DFT results

r2SCAN+rVV10 predicts that TiP2O6F2 (P-3, trigonal) has a hull distance of 0.0 meV per atom, an energy of cohesion of 5.64 eV atom⁻¹ and a theoretical density of 2.89 g/cc.
r2SCAN+rVV10 gives Na2HfBr6 (P-31m) a single-layer ionization energy (IE) of 7.76 eV, an electron affinity of the monolayer of 3.81 eV, a single-layer thickness (outermost atoms, center to center) of 3.07 Å, a monolayer strain on release from the crystal of 0.4 %, a bulk interlayer spacing of 6.30 Å and a d_min (interlayer, atom to atom) of 3.87 Å.
r2SCAN predicts that the (100) surface of Ta2B (I4/mcm) (ending in Ta over B) has a vacuum work function of 3.39 eV.
r2SCAN+rVV10 predicts that the C7H12Li2O11S(1-10) surface (P-1, triclinic) (O-terminated, with H beneath) has a scalar surface stress ½ Tr f (positive if tensile) of 0.1 N/m.
r2SCAN+U predicts that the hexagonal strontium nickelate(10-12) surface (P63/mmc, hexagonal) (terminated by 2 O, with SrO beneath) has an outward relaxation of surface O atoms relative to the slab center of 0.33 Å.
r2SCAN+rVV10 gives the (20-1) surface of Ta2PdS6 (C2/m) (ending in S over 2 S) a vacuum work function of 5.71 eV.
r2SCAN+rVV10 predicts that Mg3CdTe4 (P-4m2) has a calculated E_gap of 2.46 eV. Experimentally, Mg3CdTe4 (alloy, F-43m) has a band gap of 2.8 eV (film).
r2SCAN with HSE06 band edges gives Mg on La's site in LaAgOS (P4/nmm) (in the growth that favours it most) (remark: The perfect crystal gains by a distortion that a defect or a carrier set off in another calculation, so it is probably unstable at 0 K, and these numbers are for the undistorted form) a formation energy E_f of the defect with charge 0 for a Fermi level at the top of the valence band of 2.20 eV and a formation energy E_f of the defect with charge -1 for a Fermi level at the top of the valence band of 2.22 eV.